Computed values

crystal & space group & case & functional & atomic volume [Å³ per atom] & expt. \\
\hline
ilmenite-type TiSnO₃ & R3̄ & - & PBEsol & 15.4 & - \\
triclinic AgNiCl₄ & P1̄ & - & r2SCAN+rVV10 & 21.4 & - \\
monoclinic V₂Ni₇Rh & Pm & - & PBE & 11.6 & - \\
calcite-type GaBO3 & R-3c & - & r2SCAN & 8.6 & volume 8.53 Å³/atom (100 K, diffraction) \\
rhombohedral Co₆Ga₅Ge₂ & R3̄m & - & r2SCAN & 12.3 & - \\
hexagonal Th₆ScHg₃ & P6₃mc & - & r2SCAN & 30.0 & - \\
triclinic FeThI₅Cl & P1 & - & r2SCAN+U & 43.5 & - \\
Ca2CoNi2Rh & C2/m & - & r2SCAN & 15.9 & - \\
tetragonal Zr₂Co₂In & P4/mbm & spin polarization neglected & r2SCAN & 16.8 & - \\
N2O4 & P-1 & - & r2SCAN+rVV10 & 12.4 & N2O4 (P21/c): volume 13.54 Å³/atom (228 K, diffraction) \\
RbLaS2 & R-3m & - & r2SCAN+rVV10 & 30.4 & volume 30.54 Å³/atom (293 K, diffraction) \\
trigonal SrCu₆ & P3̄1m & - & r2SCAN & 17.0 & - \\